DFT results

* nickel hydride, slab model of the (001) surface, roughly 9 Å in thickness, outermost Ni sites occupied by Co: DFT (LDA) calculated band gap 0.0 eV
* Cd2Zn3S3Se2 [R3m]: DFT-HSE06 calculated smallest direct gap 2.403 eV
* Ge3Si7 [C2], neutral Ge-on-Si antisite (site 3 of 4), 30-atom cell: GFN1-xTB (tight binding) calculated widest gap near the Fermi level 0.351 eV, calculated gap between filled and empty levels 0.351 eV; vs experimental value: Si0.70Ge0.30 (alloy, amorphous): optical gap 1.5 eV (film, hydrogenated (a-Si1-xGex:H))
* Sc2AlInO6 [R3]: DFT-r2SCAN mean electron effective mass 0.50 m_e
* orthorhombic indium(I) chloride [Cmcm], (100) face, 4.3 Å thick film: DFT-r2SCAN mean distance to the nearest neighbour 2.821 Å, distance between the film's outermost nuclei 2.177 Å, shortest distance between two atoms 2.821 Å
* monoclinic CrAsSe₄ [P2/m], 2D form, 2-layer-thick film: rev-vdW-DF2 net magnetic moment 0.3 μB/atom
* cubic Si₇Ge [P4̄3m]: GFN1-xTB (tight binding) highest zone-centre vibration of the computed cell 438.8 cm⁻¹, energy of mixing from Ge and Si in the Fd-3m structure -53.96 meV/atom
* rhombohedral Al₇AsSb₆ [R3m], neutral point defect v_{Al} (site 2 of 7), 42 atoms per supercell: DFT (LDA) largest spin moment on one atom 0.363 μB
* rhombohedral Na₂TaNbO₆ (sodium tantalum niobium oxide) [R3̄]: DFT-PBE formation energy -2.6 eV/atom
* cubic silver(I) arsenate [P4̄3n], neutral point defect Xeᵢ, 32-atom supercell, referenced to the pure elements: DFT-PBEsol formation energy 3.5 eV
* vacancy-ordered double perovskite rubidium hexaiodoplatinate: DFT-PBEsol volume 38 Å³/atom; vs experimental value: volume 39.20 Å³/atom (diffraction)
* SnGeSe3S [Pm]: r²SCAN+D3(BJ) (remark: doubtful: the gap is so narrow that the bands may be inverted) mean electron effective mass 0.28 m_e
* tetragonal SnSi₂ (tin silicide) [I4₁/amd]: DFT (LDA) lattice constant a 4.935 Å, lattice constant c 9.422 Å, density 5.062 g/cm³, mean distance to the nearest neighbour 2.511 Å, shortest distance between two atoms 2.405 Å
* orthorhombic magnesium silicon nitride, (100) face, 13.2 Å thick film: PBEsol+D3 calculated smallest direct gap 2.414 eV; vs experimental value: MgSiN2 (Pna21): smallest direct gap 6.35 eV (film, optical transmittance)
* monoclinic Zn₆SeTe₅ [C2], (100) face, 19.1 Å thick film: DFT-PBE electron affinity 3.7 eV
* marcasite-type nickel diantimonide, (010) face, 12.6 Å thick film: DFT-PBEsol surface energy 1.0 J/m2
* orthorhombic titanium aluminide [Pmmm], (110) face, 9.5 Å thick film: DFT-PBE density of states within about 0.2 eV of the Fermi level 1.141 states/eV per atom
* WMoS2Te2 [P3m1]: DFT-PBE calculated gap between filled and empty levels 0.000 eV
* HfZr3O8 [Pmm2], neutral O vacancy (site 3 of 6), 24-atom cell, from the pure elements: SevenNet-0 (machine-learned potential) formation energy 6.0 eV
* GeC7 [P-43m]: DFT-PBE formation energy 0.7 eV/atom
* hexagonal AlInO₃ (aluminum indium oxide) [P6₃/mmc], (101̄0) face, 5.7 Å thick film: DFT-PBE ionization energy 6.0 eV
* normal spinel cobalt gallate, neutral point defect v_{Ga}, 28 atoms per supercell: DFT-PBEsol (remark: doubtful) net spin moment of the cell 0.012 μB, largest spin moment on one atom 2.760 μB
* orthorhombic RuIrO₄ (ruthenium iridium oxide) [Cmmm], point defect P_{O} (next to 2 Ir and 1 Ru), biaxial ε∥ = -1.5% on (100) ≡ {110}_tet, doping level 1/16: DFT-PBEsol substitution energy 3.0 eV
* orthorhombic MgCdZn₂O₄ (magnesium cadmium zinc oxide) [Amm2]: DFT-r2SCAN bulk modulus 118 GPa
* orthorhombic RuNiGe₂ (ruthenium nickel germanide) [Pmn2₁]: SevenNet-l3i5 (machine-learned potential) shear modulus (Hill average) 48.36 GPa, Young's modulus (Hill average) 131.9 GPa, Poisson's ratio (Hill average) 0.363, longitudinal speed of sound in a polycrystal 5.079 km/s, transverse speed of sound in a polycrystal 2.352 km/s, elastic Debye temperature 323.6 K
* monoclinic yttrium niobate [P2₁], (100) face, 15.6 Å thick film: DFT-PBE mean distance to the nearest neighbour 2.003 Å, distance between the film's outermost nuclei 14.92 Å, shortest distance between two atoms 1.825 Å
* VFe2Sn [Fm-3m]: DFT-PBE (remark: not the ground state) density of states within about 0.4 eV of the Fermi level 1.013 states/eV per atom, spin polarisation near the Fermi level 41.34 %, largest spin moment on one atom 0.626 μB
* Al6N3As2P [P31m]: PET-OMAD-S (machine-learned potential) shear modulus (Hill average) 37.42 GPa, Young's modulus (Hill average) 100.5 GPa, highest zone-centre vibration of the computed cell 625.4 cm⁻¹, Poisson's ratio (Hill average) 0.343, Vickers hardness (empirical estimate) 5.650 GPa, longitudinal speed of sound in a polycrystal 6.769 km/s
* monoclinic W₂TiMoO₈ (tungsten titanium molybdenum oxide) [Cm]: DFT-PBEsol density of states within about 0.4 eV of the Fermi level 0.282 states/eV per atom
* orthorhombic Ga₂AlSb₃ (gallium aluminum antimonide) [C222₁], (110) face, 11.6 Å thick film: DFT-PBEsol surface energy 0.8 J/m2
* TaRe [Cmmm], (100) surface, 11.0 Å film: DFT (LDA) calculated band gap 0.0 eV
* zinc-blende gallium phosphide, (110) face, 15.4 Å thick film: GLLB-SC calculated smallest direct gap 2.538 eV; vs experimental value: bulk GaP (F-43m): smallest direct gap 2.76 eV (E0 transition)